AlC2W (space group No. 156)
functional: PET-MAD-S 1.6 (machine-learned potential)
E_form: 0.2 eV per atom

zircon-type LuPO4 (space group I41/amd)
functional: DFT-LDA
E_form: -3.3 eV per atom
experimental value: formation enthalpy = -1956 kJ/mol (powder, 298.15 K, oxide-melt solution calorimetry)

purple plague (gold dialuminide) (space group No. 225)
functional: r2SCAN meta-GGA
E_form: -0.5 eV per atom
experimental value: formation enthalpy = -30.2 kcal/mol (298 K)

Ag4Cd3Mg (space group No. 229)
functional: DFT (PBE)
E_form: -0.1 eV per atom

ScGaAl2N4 (space group P-42m)
functional: DFT (PBEsol)
E_form: -1.2 eV per atom

MgGeAs2 (magnesium germanium diarsenide) (space group No. 166)
functional: DFT (PBEsol)
E_form: -0.1 eV per atom

HgS2TeZn2 (space group No. 156)
functional: DFT (PBEsol)
E_form: -0.4 eV per atom

TlGaSe2 (thallium gallium selenide) (space group No. 140)
functional: PET-OMAD-S (machine-learned potential)
E_form: -0.5 eV per atom

N3Ti2Zr (space group No. 139)
functional: DFT (PBEsol)
E_form: -1.9 eV per atom

CNNbZr (space group No. 109)
functional: DFT (PBEsol)
E_form: -1.2 eV per atom

Al2PSb (space group No. 166)
functional: r2SCAN meta-GGA
E_form: -0.1 eV per atom

CNbV (space group No. 156)
functional: r2SCAN meta-GGA
E_form: -0.5 eV per atom

GeSiW2 (space group No. 187)
functional: DFT-LDA
remark: doubtful: it includes the strain energy of another functional's geometry
E_form: 0.0 eV per atom

Lu3N4Ti (space group No. 221)
functional: PW91
remark: doubtful: it includes the strain energy of another functional's geometry
E_form: -1.9 eV per atom

ScYAlN3 (space group P3m1)
functional: PW91
remark: doubtful: it includes the strain energy of another functional's geometry
E_form: -1.5 eV per atom

MoW2 (space group No. 71)
functional: MS2
remark: doubtful: it includes the strain energy of another functional's geometry
E_form: 0.4 eV per atom